Simulation summary

At the DFT-r2SCAN level, Ag$_{2}$CrFeO$_{4}$ in C2, #5 shows a magnetization M of 0.08 μB/atom.

At the r2SCAN+rVV10 level, InGa$_{3}$Se$_{3}$S in P3m1, #156 shows an elastic stiffness coefficient c$_{13}$ of 11.17 GPa, an elastic stiffness coefficient c$_{33}$ of 33.22 GPa and an elastic stiffness coefficient c$_{44}$ of 10.02 GPa.

At the GFN1-xTB (tight binding) level, GaB$_{4}$N$_{3}$P$_{2}$ in R3m, #160 shows a bulk modulus B$_{0}$ of 191 GPa.

At the DFT-PBEsol level, Al$_{5}$PAs$_{4}$ in R3m, #160 (-1% biaxial strain in the (0001) plane) shows a lowest q = 0 optical phonon frequency ν$_{opt}$ (minus sign if imaginary) of 51.12 cm⁻¹, a direction-averaged optical dielectric constant of 9.231, an orientationally averaged refractive index in the long-wavelength limit of 3.038 and a birefringence n$_{∥}$ − n$_{⊥}$ relative to the optic axis of 0.014.

At the WC level, B1 scandium monoselenide (+0.8% uniaxial strain along [111]) shows a N(E) within ~0.2 eV of E$_{F}$ of 0.641 states/eV per atom, a mean Fermi velocity ⟨v$_{F}$⟩ of 6.247 10⁵ m/s, a strain-induced change in total energy of 0.466 meV atom⁻¹ and a uniaxial stress (tension positive) of 0.493 GPa.

At the HSE06@PBE level, Sn$_{5}$MgO$_{6}$ in P4mm, #99 (+0.75% biaxial strain in the (001) plane) shows a computed direct band gap of 2.026 eV.

At the rev-vdW-DF2 level, Sc$_{4}$Se$_{3}$S in Pm$\bar{3}$m, #221 shows a ΔE$_{f}$ of -1.79 eV atom⁻¹.

At the PET-OMat-S+D3(BJ) (machine-learned potential) level, WMo$_{3}$S$_{8}$ in Imm2, #44 (+1.5% uniaxial strain along [100], other dimensions held) shows a strain-induced change in total energy of 2.622 meV atom⁻¹ and a uniaxial stress (tension positive) of 3.120 GPa.

According to HSE06+D3(BJ), K$_{2}$ClBr in P4/mmm, #123 has a computed direct band gap of 5.417 eV.

At the DFT-r2SCAN level, wurtzite lithium bromide shows a ΔE$_{f}$ of -1.84 eV atom⁻¹. In experiments on LiBr (NaCl type, Fm-3m), the formation enthalpy is -83.9 kcal/mol, or -1.82 eV/atom (298 K).

At the DFT-PBEsol level, Sc$_{3}$InAlN$_{5}$ in R3m, #160 (+2% biaxial strain in the (0001) plane) shows an electron effective mass of 0.39 m₀.

According to DFT-PBE, a two-dimensional structure of ReSSe (remark: doubtful) has a vacuum work function of 4.03 eV.

According to DFT-PBE, LiBe$_{2}$SnGe in P4/nmm, #129 (remark: doubtful) has a N(E) within ~0.2 eV of E$_{F}$ of 0.171 states/eV per atom.

According to DFT-r2SCAN, Ti4CN3 in C2/m (remark: doubtful: it includes the strain energy of another functional's geometry) has a ΔE$_{f}$ of -1.75 eV atom⁻¹.

At the DFT (LDA) level, CoNi$_{2}$Fe in I$\bar{4}$m2, #119 shows a N(E) within ~0.2 eV of E$_{F}$ of 1.028 states/eV per atom, a mean Fermi velocity ⟨v$_{F}$⟩ of 2.661 10⁵ m/s, a spin polarization near the Fermi level of -66.80 % and a largest local spin magnetic moment μ$_{spin}$ of 2.549 μ_B.

According to DFT-PBE, W$_{2}$CoNi in Pmmm, #47 has a ΔE$_{f}$ of 0.05 eV atom⁻¹.

At the DFT-PBEsol level, CuCoAl$_{2}$ in P4/mmm, #123 shows a ΔE$_{f}$ of -0.42 eV atom⁻¹.

At the DFT-PBEsol level, CoNiGe$_{4}$ in R$\bar{3}$m, #166 shows a V/N of 14.8 Å³/atom.

According to DFT-PBE, HfTiGeSi$_{3}$ in C2, #5 (+1.2% biaxial strain in the (001) plane) has a unit cell dimension a of 5.049 Å, a unit-cell edge length b of 8.658 Å, a c-axis lattice parameter of 5.071 Å, a mass density of 6.618 g/cm³, a nearest-neighbor distance averaged over all atoms of 2.623 Å and a shortest center-to-vertex distance in the Ge coordination polyhedron of 2.614 Å.

At the rev-vdW-DF2 level, MnNiP$_{2}$S$_{6}$ in C2, #5 shows a ΔE$_{f}$ of -0.41 eV atom⁻¹.

According to DFT (LDA), MgHgS$_{2}$ in R3m, #160 has a harmonic mean of the directional hole effective masses of 0.258 m₀, a G$_{Hill}$ of 16.80 GPa, a polycrystalline Young's modulus (Hill) of 46.31 GPa, an elastic stiffness coefficient c$_{11}$ of 94.70 GPa and an elastic stiffness coefficient c$_{12}$ of 54.78 GPa.

According to HSE06@PBE, BaPbSn$_{2}$O$_{6}$ in P4/mmm, #123 (-2% uniaxial strain along [110]) has a computed direct band gap of 3.099 eV.

According to PET-OMat-S (machine-learned potential), Sr$_{2}$ZrVO$_{6}$ in P4/mmm, #123 has a bulk modulus B$_{0}$ of 155 GPa.

According to PBE+D3(BJ), cubic perovskite cesium tin tribromide (+2.4% biaxial strain in the (001) plane, other dimensions held) has a computed energy band gap of 0.52 eV.

At the DFT (LDA) level, AlB3P4 in Imm2 (remark: doubtful: it includes the strain energy of another functional's geometry) shows a ΔE$_{f}$ of 0.23 eV atom⁻¹.

According to DFT (LDA), chromium dibromide in C2/m, #12 (remark: not the ground state; doubtful: it relaxed to a cell whose proportions differ from the given one's by over 8%; without LO-TO splitting) has a top zone-centre optical mode of 256 cm⁻¹.

At the DFT-PBE level, R8 silicon shows a V/N of 18.2 Å³/atom. Experimentally, Si (Fd-3m) has a volume of 20.02 Å³/atom (diffraction).

At the DFT-PBEsol level, TlGeI$_{3}$ in R3m, #160 (+1.6% uniaxial strain along [0001]) shows a computed energy band gap of 0.50 eV.

At the PET-OMAD-S (machine-learned potential) level, MgZnSe$_{2}$ in R3m, #160 shows a V/N of 24.2 Å³/atom.

According to DFT-r2SCAN, Li$_{2}$ZnSnS$_{4}$ in I$\bar{4}$2m, #121 (+1.5% uniaxial strain along [100]) has a computed energy band gap of 2.25 eV. Measurements on unstrained Li2ZnSnS4 (phase not stated) find a band gap of 2.87 eV.

At the DFT-r2SCAN level, AgY$_{2}$Zn$_{8}$In in Pmmm, #47 shows a N(E) within ~0.4 eV of E$_{F}$ of 0.419 states/eV per atom.

According to DFT-PBE, D022-TiGa$_{3}$ in I4/mmm, #139 has a N(E) within ~0.2 eV of E$_{F}$ of 0.374 states/eV per atom and a mean Fermi velocity ⟨v$_{F}$⟩ of 5.404 10⁵ m/s.